{"compound": "CsCl-type caesium iodide", "space_group": "Pm-3m", "system": "(110) face, 16.5 Å thick film", "method": "r2SCAN", "ionization energy [eV]": 5.19, "measured": "CsI (Pm-3m): ionisation energy 6.4 eV (photoemission threshold)"}
{"compound": "Cd3S2Te", "space_group": "P-3m1", "system": "(11-20) face, 4.0 Å thick film", "method": "MACE-MPA-0 (machine-learned potential)", "surface energy [J/m2]": 0.06}
{"compound": "divanadium nitride", "space_group": "I41/amd", "system": "(110) face, 4.2 Å thick film", "method": "vdW-DF2", "work function [eV]": 3.52}
{"compound": "GeSi5N8", "space_group": "Pm", "system": "C substituting for N (site 2 of 8), 12.5% C", "method": "PBEsol", "lattice constant a [Å]": 7.836, "lattice constant b [Å]": 2.912, "lattice constant c [Å]": 7.843, "mean distance from the doped site to its 3 nearest neighbours [Å]": 1.838, "change in volume per atom [%]": 2.683}
{"compound": "SnTiS3Se", "space_group": "P3m1", "system": "Br substituting for Se, substitution level 1/4", "method": "r2SCAN", "remark": "doubtful: the moment doesn't fit the electron count, so bands are partly filled on this k-mesh", "calculated widest gap near the Fermi level [eV]": 0.391, "calculated gap between filled and empty levels [eV]": 0.000}
{"compound": "HfSSe", "space_group": "P-3m1", "system": "nanosheet, 1-layer-thick film", "method": "PBE+D3(BJ)", "energy of formation [eV/atom]": -1.42}
{"compound": "bcc indium metal", "method": "r2SCAN", "density of states within about 0.2 eV of the Fermi level [states/eV per atom]": 0.451, "mean Fermi velocity [10⁵ m/s]": 15.58}
{"compound": "GaScMgO4", "space_group": "R3m", "system": "(11-20) face, 8.2 Å thick film", "method": "PBEsol", "electron affinity [eV]": 2.67}
{"compound": "ZrCu2P2", "space_group": "P-3m1", "system": "(0001) face, 6.1 Å thick film", "method": "LDA", "calculated band gap [eV]": 0.00}
{"compound": "CdSiCTe", "space_group": "R3m", "method": "r2SCAN", "energy of formation [eV/atom]": 0.57}
{"compound": "Al3Cu2", "space_group": "C2/m", "system": "(010) face, 4.4 Å thick film", "method": "PBEsol", "work function [eV]": 4.09}
{"compound": "B1 lithium chloride", "system": "(001) face, 15.4 Å thick film", "method": "r2SCAN+D3(BJ)", "electron affinity [eV]": 0.58}
{"compound": "ordered Ge0.5Sn0.5S0.5Se0.5", "space_group": "R3m", "system": "(11-20) face, 8.0 Å thick film", "method": "PBEsol", "electron affinity [eV]": 3.97}
{"compound": "MoW2Si6", "space_group": "C2/m", "system": "(100) face, 11.8 Å thick film", "method": "PBE", "mean distance to the nearest neighbour [Å]": 2.512, "distance between the film's outermost nuclei [Å]": 11.39, "shortest distance between two atoms [Å]": 2.359}
{"compound": "ordered CoGe0.5Si0.5", "space_group": "P21", "system": "(100) face, 13.4 Å thick film", "method": "LDA", "remark": "doubtful: it includes the strain energy of another functional's geometry", "surface energy [J/m2]": 1.91}
{"compound": "AlCrB3", "space_group": "Cm", "system": "C substituting for B (site 2 of 3), substitution level 1/18", "method": "MACE-MPA-0 (machine-learned potential)", "substitution energy [eV]": 1.26}
{"compound": "Al4ZnCu", "space_group": "I422", "system": "Cd substituting for Cu, substitution level 1/4", "method": "PBE", "substitution energy [eV]": 1.40}
{"compound": "ordered Ge0.25Si0.75", "space_group": "Fmm2", "system": "P substituting for Si (next to 1 Ge and 3 Si), doped with 8.33% phosphorus", "method": "PBE", "lattice constant a [Å]": 3.909, "lattice constant b [Å]": 9.486, "lattice constant c [Å]": 9.639, "mean distance from the doped site to its 4 nearest neighbours [Å]": 2.398, "change in volume per atom [%]": -0.694}
{"compound": "VHfS4", "space_group": "P2/m", "system": "nanosheet, 2 ML", "method": "PBE+D3(BJ)", "cleavage energy [J/m2]": 0.52}
{"compound": "InGaSSe", "space_group": "P3m1", "system": "sheet, 1 layer", "method": "LDA", "mean electron mass [m_e]": 0.19}
{"compound": "lautite (CuAsS)", "space_group": "Pnma", "system": "(010) surface, 5.6 Å film", "method": "r2SCAN", "ionization energy [eV]": 5.01}
{"compound": "δ-tungsten mononitride", "space_group": "P-6m2", "system": "(11-20) face, 5.7 Å thick film", "method": "PBE", "density of states within about 0.2 eV of the Fermi level [states/eV per atom]": 0.344}
{"compound": "Cd6Zn4S6TeSe3", "space_group": "P1", "method": "PBE", "remark": "doubtful: it includes the strain energy of another functional's geometry", "energy of formation [eV/atom]": -0.60}
{"compound": "Au2PTe3I2", "space_group": "Pm", "method": "PET-OMAD-S (machine-learned potential)", "highest zone-centre vibration of the computed cell [cm⁻¹]": 279.5}
{"compound": "Ga5InAs6", "space_group": "P3m1", "method": "PET-MAD-S 1.6+D3(BJ) (machine-learned potential)", "energy of formation [eV/atom]": -0.40}
{"compound": "ZnGeN2", "space_group": "R3m", "system": "(11-20) surface, 6.4 Å film", "method": "PBEsol", "electron affinity [eV]": 4.88}
{"compound": "aluminium nitride", "system": "neutral interstitial N, biaxial ε∥ = -0.5% on (0001), 36 atoms/cell", "method": "HSE06@PBE", "calculated widest gap near the Fermi level [eV]": 1.890, "calculated gap between filled and empty levels [eV]": 1.762, "net spin moment of the cell [μB]": 1, "largest spin moment on one atom [μB]": 0.221, "measured": "undoped AlN (2H, P63mc): band gap 6.2 eV (300 K)"}
{"compound": "fcc elemental ruthenium", "system": "(111) face, 10.9 Å thick film", "method": "optB88-vdW", "remark": "doubtful: it includes the strain energy of another functional's geometry", "surface energy [J/m2]": 2.63}
{"compound": "muriate of potash", "system": "(110) face, 8.8 Å thick film", "method": "PBEsol", "electron affinity [eV]": 1.39, "measured": "KCl (Fm-3m): electron affinity 0.6 eV (published photoelectric threshold minus luminescence-excitation gap)"}
{"compound": "Al3Cu4Ru3", "space_group": "Pm", "system": "Pd substituting for Cu (next to 2 Al, 5 Cu and 5 Ru), doped with 25% palladium", "method": "PBEsol", "density of states within about 0.4 eV of the Fermi level [states/eV per atom]": 0.635}
{"compound": "WNbS2Se2", "space_group": "P-6m2", "system": "neutral W-on-Nb antisite defect, supercell of 24 atoms", "method": "PBEsol", "remark": "doubtful", "density of states within about 0.4 eV of the Fermi level [states/eV per atom]": 0.325}
{"compound": "YLaGeI2", "space_group": "P2/m", "method": "LDA", "volume [Å³/atom]": 32.9}